compound, space group, functional, remark, volume per atom [Å^3/atom], measured
Na6AsBi, P-6m2, PET-MAD-S 1.6 (machine-learned potential), -, 27.7, -
tantalum metal, "Fd3̄m, #227", DFT (LDA), -, 17.9, "Ta (P-421m): volume = 18.44 Å³/atom (295 K, diffraction)"
InSe₂, "C2/m, #12", r2SCAN+D3(BJ), -, 26.1, -
K₂HgSeTe, "P2₁/m, #11", r2SCAN+D3(BJ)-ATM, -, 36.6, -
MgIrAgIn, "F4̄3m, #216", DFT-PBEsol, -, 16.8, -
HgGa₂Te₂Se₂, "P1, #1", DFT-PBEsol, -, 28.5, -
Ti₄PdS₈, "I4̄m2, #119", DFT-r2SCAN, -, 19.3, -
Na₂CdBr₃Cl, "Amm2, #38", PET-OMAD-S (machine-learned potential), -, 28.3, -
ScVAsPO₈, "Cm, #8", DFT-r2SCAN, -, 11.7, -
Cu2CdGeS3Te, Cm, DFT-r2SCAN, -, 21.8, -
ZnInGe, "P1̄, #2", DFT-r2SCAN, doubtful: it relaxed to a cell whose proportions differ from the given one's by over 8%, 20.1, -
ZrSn₃O₈, "I4̄2m, #121", DFT-r2SCAN, -, 11.4, -
Zr₄C₂N, "Cmmm, #65", DFT-r2SCAN, -, 14.6, -
CdAt₂, "R3̄m, #166", r2SCAN+rVV10, -, 38.6, -
SrPt₄Sb₄P₂, "Cc, #9", DFT-PBEsol, -, 21.6, -
Hf₄TiSSe₉, "Cm, #8", r2SCAN+D3(BJ), -, 24.4, -
Fe₃Co₂Pt, "P3̄m1, #164", EAM (force field), -, 11.5, -
β-CsBiS₂, -, CHGNet 0.3.0+D3(BJ) (machine-learned potential), -, 32.1, -
RhPdZnAl, "P4mm, #99", DFT-r2SCAN, -, 13.6, -
TiNb2Mn3, P4/mmm, DFT-PBEsol, -, 13.5, -
Ge3SiC, Cm, DFT-r2SCAN, -, 17.4, -
ZrIrAlGa, Cmc21, DFT-r2SCAN, -, 16.8, -
InCdTiCl₆, "P312, #149", DFT-HSE06, -, 30.0, -
Mg4CoIr3Sn4, I-42m, MACE-MPA-0 (machine-learned potential), -, 19.4, -